Computed values

When dibarium nitride in #166 is calculated with SevenNet-l3i5 (machine-learned potential), the volume per atom is 36.1 Å3/atom. As measured, it has a volume of 35.03 Å³/atom (293 K, diffraction). We ran GGA-PBE on RuCuAl in I4mm and found that its volume per atom is 13.4 Å3/atom. When NbW3 in Fm-3m is calculated with PET-OMAD-S (machine-learned potential), the G_Hill is 98.28 GPa, the Hill-averaged Young's modulus is 261.6 GPa, the highest Γ-point phonon frequency of the simulation cell is 231.9 1/cm, the mixing enthalpy (reference states: Nb and W, both in space group Im3̄m) is -41.36 meV/atom, the Voigt-Reuss-Hill Poisson ratio ν_VRH is 0.331 and the longitudinal sound velocity v_l (polycrystalline) is 4.835 km s⁻¹. When CsCl-type ScMg is calculated with GGA-PBEsol, the theoretical density is 2.543 g/cm³, the average nearest-neighbor distance is 3.086 Å, the a is 3.563 Å and the average of the 8 shortest interatomic distances from the Sc site is 3.086 Å. Measurements on ScMg (Pm-3m) find a = 3.597 Å (CsCl type, 298 K). We ran PET-OMAD-S (machine-learned potential) on KTaO3 in Pm-3m (at 6 GPa) and found that its volume per atom is 12.3 Å3/atom. Measurements on KTaO3 (Pm-3m) at ambient pressure find a volume of 12.69 Å³/atom (298 K, diffraction). We ran PET-MAD-S 1.6 (machine-learned potential) on magnesium indium sulfide in #227 and found that its average κ_L at 300 K is 6.433 W/mK and its mean phonon thermal conductivity κ_ph at 300 K, excluding phonon-isotope scattering is 6.450 W/mK. We ran r²SCAN on the Ir-Ag-Cu compound IrAgCu₂ in #123 (remark: without LO-TO splitting) and found that its highest phonon wavenumber at q = 0 (without LO–TO splitting) is 240 1/cm. When scandium gallium aluminum nitride (ScGa₂AlN₄) in #65 is calculated with GGA-PBEsol (remark: without LO-TO splitting), the highest phonon wavenumber at q = 0 (without LO–TO splitting) is 681 1/cm. When rock-salt calcium telluride in #225 (under 2 GPa pressure) is calculated with GGA-PBEsol, the a is 6.204 Å, the theoretical density is 4.663 g/cm³, the average nearest-neighbor distance is 3.102 Å, the shortest Ca–neighbor distance in the first coordination shell is 3.102 Å, the maximum first-shell bond length around calcium is 3.102 Å and the ΔV/V_0 is -4.371 %. In the lab, CaTe (B1, Fm-3m) at ambient pressure shows a density of 4.33 g/cm³. In the lab, CaTe (rocksalt, Fm-3m) at ambient pressure shows a = 6.345 Å. We ran GGA-PBEsol on AlBaSiH in #156 and found that its elastic tensor component C33 is 64.51 GPa, its elastic tensor component C44 is 44.58 GPa, its Voigt-Reuss-Hill Poisson ratio ν_VRH is 0.193, its longitudinal sound velocity v_l (polycrystalline) is 5.247 km s⁻¹, its polycrystalline transverse sound velocity is 3.236 km s⁻¹ and its θ_D from elastic constants is 389.3 K. We ran GGA-PBEsol on Be2C in Fm-3m (-3% biaxial strain in the (001) plane) and found that its calculated E_gap is 0.84 eV. When the Ni-Cu compound NiCu₃ in #221 is calculated with EAM (force field), the volume per atom is 11.6 Å3/atom. We ran GW (G₀W₀@PBE) on zinc-blende beryllium telluride (+2% [111] uniaxial strain, lateral dimensions fixed) and found that its calculated E_gap is 2.73 eV. Experimentally, unstrained BeTe (zincblende, F-43m) has a band gap of 2.7 eV. When rock-salt lanthanum monotelluride is calculated with AM05, the ΔH_f is -1.59 eV per atom. In the lab, it shows a formation enthalpy of -279.2 kJ/mol, or -1.447 eV/atom (298 K, Knudsen effusion mass spectrometry). When rutile GeO2 in P42/mnm (-1.5% biaxial strain in the (001) plane) is calculated with rigid-ion Morse (force field), the volume per atom is 9.2 Å3/atom. When unstrained GeO2 (P42/mnm) is measured, the volume is 9.23 Å³/atom (diffraction). When hafnium nickel germanide (HfNiGe) in #216 is calculated with r²SCAN, the frequency of the lowest Γ-point optical mode (negative values denote imaginary frequencies) is 199.0 1/cm.